crystal, symmetry, system, experimental value, method, remark, result
Ga2Al4N3As3, Cm, "+1.6% uniaxial strain along [100], other dimensions held", -, hybrid DFT (HSE06), doubtful: this method may have relaxed the cell to another structure than the given one, computed band gap 0.5 eV
CdLi2SiTe4, "I-42m, No. 121", -, -, r2SCANh, -, computed smallest direct gap 2.195 eV
AlN, Fm-3m, -0.5% biaxial strain in the (001) plane, unstrained AlN (P63mc): volume = 10.43 Å³/atom (diffraction), MEAM (force field), -, volume 9 Å³/atom
AsB5PSb3, "R3m, No. 160", -, -, r2SCAN+rVV10, -, hole mass (harmonic mean over directions) 0.218 m_e
ScAl3N4, R3m, -0.75% biaxial strain in the (0001) plane, -, DFT-PBEsol, -, lowest optical phonon at the zone centre (negative if imaginary) 86.63 cm⁻¹; mean electronic relative permittivity 5.396; long-wavelength refractive index (mean over directions) 2.323; birefringence (extraordinary less ordinary index) -0.051
ZnSiN2, P3m1, -, -, mTASK, -, mean electron effective mass 0.26 m_e
Ge3PbSe2Te2, "Cm, No. 8", -, -, PBEsol0, -, volume 26 Å³/atom
Sc2MnAuC, P4/mmm, -, -, DFT-PBEsol, "not the ground state; doubtful: the cells may be in different spin or electronic states, so their differences needn't come from the stated change", lowest optical phonon at the zone centre (negative if imaginary) 73.54 cm⁻¹
Al2Cu2S3Te, "C2, No. 5", biaxially strained by +0.75% in the (100) plane, -, DFT (r2SCAN), without LO-TO splitting, highest zone-center phonon frequency 423 cm-1
AgRhS2, R-3m, -, -, hybrid DFT (HSE06), -, formation energy -0.6 eV/atom
BaZn3Si, I4mm, -, -, PET-MAD-S 1.6 (machine-learned potential), -, lowest optical phonon at the zone centre (negative if imaginary) 82.66 cm⁻¹
Se3Sn2Te, "P3m1, No. 156", -, -, HSE06+D3(BJ), -, lowest optical phonon at the zone centre (negative if imaginary) 28.61 cm⁻¹